Within PBEsol, Al₂Li₂S₆Si [#9] is found to have a formation energy from the elements of -1.12 eV atom⁻¹.

Within r2SCAN, L12 Ni3Sn [Pm-3m] (+0.5% biaxial strain in the (001) plane) (remark: doubtful: the average over energy may be far from the value at the Fermi level itself, and can even change the other way) is found to have a DOS within ~0.2 eV of E_F of 0.680 states/eV per atom.

Within MN12-SX, ordered PbI₁.₅Br₀.₅ [#164] (in the Ba₂I₃Br lattice) is found to have a calculated band gap E_g of 2.00 eV.

FeGaV₂ [#40] was studied in MACE-MPA-0 (machine-learned potential), where its Voigt–Reuss–Hill shear modulus equals 57.30 GPa, its Hill Young's modulus E_H equals 151.1 GPa, its Poisson's ratio ν_H in the Hill approximation equals 0.318, its polycrystalline P-wave velocity equals 5.368 km s⁻¹, its polycrystalline shear wave velocity equals 2.771 km s⁻¹ and its Debye temperature from elastic wave velocities equals 396.4 K.

Within r2SCAN, HfPtSi [#189] is found to have a calculated band gap E_g of 0.00 eV.

Within HSE06, AgCr₂O₈Sc [#119] (external pressure of 4 GPa) is found to have a calculated E_g^dir of 1.784 eV and a harmonic average of the effective mass of holes over crystal directions of 2.152 m_0.

B₂Ni₃Y [#191] was studied in PBEsol, where its formation energy from the elements equals -0.50 eV atom⁻¹.

Within TASK, CuNb2O6 [C2/m] (remark: not the ground state; doubtful) is found to have a harmonic average of the effective mass of holes over crystal directions of 3.416 m_0.

Cd₂O₈Ta₃ [#12] was studied in r2SCAN, where its mass density equals 8.575 g/cm3, its average nearest-neighbour interatomic distance equals 2.039 Å, its lattice parameter along the a axis equals 11.75 Å, its b-axis length equals 6.042 Å, its c-axis length equals 5.266 Å and its cell angle beta (conventional cell) equals 111.9 deg.

Ge₄NiPd₂ [#166] was studied in SevenNet-l3i5 (machine-learned potential), where its lowest Γ-point phonon frequency excluding acoustic modes (imaginary reported as negative) equals 49.78 cm^-1.

ordered RbMg₀.₅Cd₀.₅F₃ [#225] was studied in SevenNet-l3i5+D3(BJ) (machine-learned potential), where its mean atomic volume equals 15.5 Å³ per atom.

When SiO2 (C2/c) is measured, the volume is 12.71 Å³/atom (diffraction). coesite (SiO2) [C2/c] was studied in r2SCAN, where its mean atomic volume equals 11.5 Å³ per atom.

S₁₀Sn₄Zr [#164] was studied in PBE0-1/3, where its calculated E_g^dir equals 3.537 eV.

Within HSE06, Al₅CoPt₄ [#123] (remark: without LO-TO splitting) is found to have a top zone-centre optical mode of 375 cm^-1.

As measured, AlMo3 (Pm-3n) has a = 4.95 Å (A15) and a density of 8.619 g/cm³ (X-ray). A15 AlMo₃ [#223] was studied in r2SCAN, where its lattice parameter along the a axis equals 4.950 Å, its mass density equals 8.619 g/cm3, its average nearest-neighbour interatomic distance equals 2.548 Å, its minimum first-shell distance around Al equals 2.767 Å and its maximum first-shell bond length around aluminum equals 2.767 Å.

Within N12, Ag₂Se₃SnTeZn [#8] (remark: without LO-TO splitting) is found to have a top zone-centre optical mode of 217 cm^-1.